DFT results

| crystal | symmetry | case | functional | remark | calculated smallest direct gap [eV] | expt. |
|---|---|---|---|---|---|---|
| GeSc2SeTe3 | Imm2 | ε = +1.5% along [001], all other strain components zero | PW91 | - | 0.299 | - |
| Pb3Zr2TiO9 | Amm2 | -4.5% biaxial strain in the (100) plane, other dimensions held | r2SCAN0 | doubtful: the step to a band edge, which was taken from another method's bands, may not hold here | 5.024 | - |
| ferroelectric lithium niobate | R3c | - | DFT-r2SCAN | - | 3.911 | smallest direct gap = 4.0 eV (single crystal, 298 K, direct transition) |
| Mg3SeTe2 | I-4m2 | - | B3LYP | - | 3.509 | - |
| Ti2CO2 | I-4m2 | pressure: 6 GPa | GLLB-SC | - | 1.707 | - |
| vacancy-ordered double perovskite cesium tellurium chloride | Fm-3m | (001)-plane biaxial strain: +2% | GW (G0W0 from PBE) | - | 4.583 | - |
| Ge5Si3 | P3m1 | (0001)-plane biaxial strain: +1% | GFN1-xTB (tight binding) | - | 0.726 | - |
| Mg4As2O9 | P-3 | P-3 order with 67% unlike pairs | DFT-PBE | - | 1.502 | - |
| ScIn2GaN4 | C2/m | - | DFT-r2SCAN | - | 1.705 | - |
| MgLi6Cl8 | Fm-3m | (110)-plane biaxial strain: -1.5% | PBE+D3 | - | 6.372 | - |
| Mg3CdS4 | P4mm | - | rev-vdW-DF2 | - | 0.512 | - |
| LaCuOSe (lanthanum copper oxyselenide) | P4/nmm | keeping the LaCuOS lattice | DFT-r2SCAN | - | 1.788 | unstrained LaCuOSe (P4/nmm): band gap = 2.8 eV (powder, diffuse reflectance absorption edge) |